W2IrB2 in Fddd; r2SCAN; average volume per atom: 13.4 Å^3/atom
Rb2SeO3 in P-3m1; r2SCAN+rVV10; average volume per atom: 21.0 Å^3/atom
BaZnSb2 in I4/mmm; optB86b-vdW; average volume per atom: 29.6 Å^3/atom
Ba2(CN2)Cl2 in C2/m; r2SCAN+rVV10; elastic shear modulus: 12 GPa; elastic modulus (E): 33 GPa
NaLaRuH6 in F-43m; PBE; formation enthalpy: -0.50 eV/atom
CsAlTiO4 in Imm2; HSE06; calculated bandgap energy: 5.80 eV
Sr4MnFeN4 in Cm; r2SCAN; maximum on-site magnetic moment: 2.58 μB; magnetic polarization J: 0.00 T
FeGe2AsO8 in Immm; r2SCAN+U; theoretical density: 5.82 g/cc; signed distance to the hull of all other phases (positive above): 48 meV/atom
Li2BaGeSe4 in I-42m; HSEsol; calculated minimum direct energy gap: 2.19 eV; theoretical density: 4.49 g/cc; signed distance to the hull of all other phases (positive above): -30 meV/atom [experiment: band gap = 2.4 eV (powder), density = 4.431 g/cm³ (tetragonal, calculated from X-ray cell)]
thallium(I) hexafluoroantimonate in R-3; r2SCAN; theoretical density: 5.66 g/cc; signed distance to the hull of all other phases (positive above): -169 meV/atom; crystal binding energy relative to isolated atoms: 3.71 eV/atom
Ho2Pd2Cd in P4/mbm; r2SCAN; average volume per atom: 21.5 Å^3/atom
silver tetracyanoborate in P-43m; r2SCAN; calculated bandgap energy: 4.62 eV
BeV2SiO8 in P-4; r2SCAN; net magnetic moment μ: 0.00 μB per atom
Sc3Cu3Sb4 in I-43d; G0W0 with the Wannier-Mott model (from r2SCAN) (remark: with the Wannier-Mott model standing in for that equation); calculated G0W0+BSE optical gap: 0.64 eV
K3BiV2O8 in P-3m1; HSE06; calculated bandgap energy: 4.45 eV
La10Tl3I4 in P31m; r2SCAN; net magnetic moment μ: 0.13 μB per atom
double perovskite Mn2FeReO6; r2SCAN+U; maximum altermagnetic spin splitting: 0.27 eV; average altermagnetic (AM) splitting of opposite-spin bands: 0.072 eV; energy of the lowest non-altermagnetic order relative to the lowest altermagnetic order: 16.4 meV per magnetic atom
Li8O(BO3)2 in P-1; r2SCAN; average volume per atom: 8.4 Å^3/atom
half-Heusler LiMgSb in F-43m; HSE06; calculated minimum direct energy gap: 2.20 eV
Ta2Bi in P-3m1; r2SCAN+rVV10; formation enthalpy: 0.19 eV/atom
YBiTeSe2 in R3m; r2SCAN+rVV10; theoretical density: 6.41 g/cc; signed distance to the hull of all other phases (positive above): 34 meV/atom; crystal binding energy relative to isolated atoms: 4.19 eV/atom
ordered LiMg0.8Hg0.2 in C2/m; r2SCAN; theoretical density: 2.80 g/cc; signed distance to the hull of all other phases (positive above): 11 meV/atom; crystal binding energy relative to isolated atoms: 1.66 eV/atom; DOS(E_F): 0.34 per eV per atom
KV2O4 in C2/m; PBE; formation enthalpy: -2.22 eV/atom
Li2Ba3C6S4 in R-3m; r2SCAN+rVV10; frequency of the lowest-lying optic mode at the zone centre: -18 cm^-1; maximum phonon frequency ω_max at the Gamma point (no NAC): 1580 cm^-1